* WMoTe₄ [P-6m2, No. 187], 4.5 GPa: r²SCAN+rVV10 average volume per atom 23.6 Å³ per atom
* cubic perovskite SrRuO₃: DFT-r2SCAN (remark: not the ground state) average volume per atom 12.3 Å³ per atom [measured: SrRuO3 (Pnma): volume 12.08 Å³/atom (diffraction)]
* GeGa₂Te₄ [I-4m2, No. 119]: SevenNet-l3i5 (machine-learned potential) average volume per atom 28.2 Å³ per atom
* tetragonal PbTiO3 [P4mm], +4.5% uniaxial strain along [110]: DFT (LDA) average volume per atom 12.1 Å³ per atom [measured: unstrained PbTiO3 (P4mm): volume 12.67 Å³/atom (158 K, diffraction)]
* PbBrI [P3m1, No. 156], -0.8% equibiaxial strain in (0001): rev-vdW-DF2 average volume per atom 38.4 Å³ per atom
* ZrNbCN [P4/mmm, No. 123], under uniaxial strain of -1% in the [001] direction: DFT-PBEsol average volume per atom 11.4 Å³ per atom
* YScO₃ [R3c, No. 161]: DFT-PBE average volume per atom 13.1 Å³ per atom
* AuAgSn2 [P-3m1]: vdW-DF-cx average volume per atom 23.2 Å³ per atom